Computed values

Formula  Symmetry  System  Functional  Result  measured
monoclinic Zr₂TaNbO₈F₂  P2  +1.5% biaxial strain in the (001) plane  HSE06  longest Zr bond length in the first coordination shell 2.379 Å; (001) out-of-plane strain -1.088 %  -
tetragonal Rb₂AuH₅  I4mm  +3.6% biaxial strain in the (001) plane  PET-MAD-S 1.6+D3(BJ) (machine-learned potential)  V/N 19.3 Å^3/atom  -
monoclinic YSc₃O₈  Cm  -1.6% biaxial strain in the (010) plane  PBEsol  low-frequency dielectric constant 13.1  -
hexagonal CuCNS  P6₃mc  +1% biaxial strain in the (10-10) plane, other dimensions held  PBEsol  low-frequency dielectric constant 5.6  -
orthorhombic RbNa₂H₃  Immm  -  r2SCAN  CBM effective mass 0.68 m_0  -
monoclinic Ba₂PtI  P2₁/m  -  HSE06  computed band-gap energy 0.00 eV  -
tetragonal Ru₂AgNi  P4mm  -  MS1  D(E) averaged from about 0.2 eV below to about 0.2 eV above E_F 1.084 states/eV per atom; Fermi-surface average of v_F 3.518 10⁵ m/s  -
rhombohedral Pb₃SnS₄  R-3m  +1.2% biaxial strain in the (0001) plane  PBEsol  V/N 25.4 Å^3/atom  -
HgO  P63mc  -  PBEsol  V/N 17.2 Å^3/atom  HgO (Imm2): volume = 16.13 Å³/atom (diffraction)
orthorhombic Mg₂ZnCu₂O₅  Imm2  -  LDA  formation energy per atom -1.60 eV per atom  -
monoclinic Ni₃Cu₂Ga  P2/m  -  HSEsol  D(E) averaged from about 0.4 eV below to about 0.4 eV above E_F 0.276 states/eV per atom  -
trigonal NbVN₂  P3m1  -  LDA  D(E) averaged from about 0.2 eV below to about 0.2 eV above E_F 0.539 states/eV per atom; Fermi-surface average of v_F 2.745 10⁵ m/s  -
trigonal SrAg₂Se₂  P-3m1  on the lattice of SrAg2S2  HSE06  lowest zone-centre optic mode frequency (negative when imaginary) 66.53 cm^-1  -
cubic CaAg₂In  Fm-3m  -  r2SCAN-L  formation energy per atom -0.28 eV per atom  -
solid hydrogen peroxide (HO)  P41212  at 8 GPa  HSE06+D3  lowest zone-centre optic mode frequency (negative when imaginary) 127.9 cm^-1  -
Hf3NbC2N2  P4mm  -  PBEsol  single-crystal elastic constant C33 589.4 GPa; single-crystal elastic constant C44 150.0 GPa; Poisson's ratio from the Hill-averaged bulk and shear moduli 0.233; polycrystalline longitudinal sound velocity 6.475 km s⁻¹; S-wave velocity of the polycrystalline material 3.822 km s⁻¹; Debye temperature from elastic constants 557.1 K  -